Simulation summary

Q: What does PET-MAD-S 1.6 (machine-learned potential) give for SeMoO6 (P4/mmm)?
A: The volume is 12.6 Å³ per atom.

Q: What does PBE+D3(BJ) give for ordered MoS1.5Se0.5 (R3m) (-1% (0001) biaxial strain)?
A: The volume is 17.5 Å³ per atom.

Q: What does PET-OMAD-S (machine-learned potential) give for ordered Ge0.25Si0.75O2 (P3) (-1.5% (0001) biaxial strain)?
A: The volume is 15.9 Å³ per atom.

Q: What does PBE give for LuCuNI (P3m1)?
A: The volume is 20.8 Å³ per atom.

Task: estimate the bond-order (force field) result for ordered CdSe0.5Te0.5 (R3m) (+1% (0001) biaxial strain).
Answer: volume 31.0 Å³ per atom

Q: What does r²SCAN give for tungsten diphosphide (WP2) (P63/mmc)?
A: The volume is 16.6 Å³ per atom.
In the lab, WP2 (Cmc21) shows a volume of 14.64 Å³/atom (diffraction).

Q: What does r²SCAN give for Ti4Co7Ge6 (Im-3m) (at 1.5 GPa)?
A: The volume is 12.8 Å³ per atom.

Task: estimate the rev-vdW-DF2 result for zinc monoselenide (ZnSe).
Answer: volume 23.5 Å³ per atom
Experiment gives it a volume of 22.55 Å³/atom (diffraction).